Computed values

Q: What does PET-OMat-S (machine-learned potential) give for TiPt3SSe7 (space group No. 156) (remark: doubtful: it includes the strain energy of another functional's geometry)?
A: The energy of formation is -0.56 eV/atom.

Task: estimate the r2SCAN result for GeSiCSn (space group No. 156).
Answer: energy of formation 0.49 eV/atom

Q: What does BLYP give for CoSnN2 (space group No. 156)?
A: The energy of formation is 0.49 eV/atom.

Task: estimate the PBEsol result for AuPdCo2Ge4 (space group No. 6) (remark: doubtful: it includes the strain energy of another functional's geometry).
Answer: energy of formation -0.20 eV/atom

Q: What does PBE give for In4Ga2P3As3 (space group No. 8)?
A: The energy of formation is -0.26 eV/atom.

Experiment gives InP (F-43m) a formation enthalpy of -22 kcal/mol, or -0.477 eV/atom.
Q: What does PET-OMat-S (machine-learned potential) give for zinc-blende InP?
A: The energy of formation is -0.23 eV/atom.

Task: estimate the r2SCAN result for ordered Zn0.25Cd0.75Te (space group No. 215).
Answer: energy of formation -0.56 eV/atom

Task: estimate the LDA result for Fe2CoMn2 (space group No. 107) (remark: doubtful: it includes the strain energy of another functional's geometry).
Answer: energy of formation 0.14 eV/atom

Q: What does PBE+D3(BJ) give for SnSb7 (space group No. 160) (remark: doubtful: it includes the strain energy of another functional's geometry)?
A: The energy of formation is 0.02 eV/atom.

Q: What does PBE give for GaHfN2F (space group No. 187)?
A: The energy of formation is -1.16 eV/atom.

Task: estimate the PBE result for Y2CoNi5 (space group No. 160).
Answer: energy of formation -0.35 eV/atom

In the lab, CuZn (Pm-3m) shows a formation enthalpy of -23.9 kJ/mol.
Task: estimate the PBEsol result for CuZn (space group No. 166).
Answer: energy of formation -0.07 eV/atom

Q: What does revPBE give for Hf2Si2PBr (space group No. 99)?
A: The energy of formation is -0.65 eV/atom.

Task: estimate the MACE-MPA-0 (machine-learned potential) result for HfSi3O8 (space group P3m1).
Answer: energy of formation -3.03 eV/atom

Task: estimate the SevenNet-0 (machine-learned potential) result for Bi2PtSnO6 (space group No. 148).
Answer: energy of formation -1.02 eV/atom

Q: What does r2SCAN give for SnSi7C8 (space group Cm)?
A: The energy of formation is -0.16 eV/atom.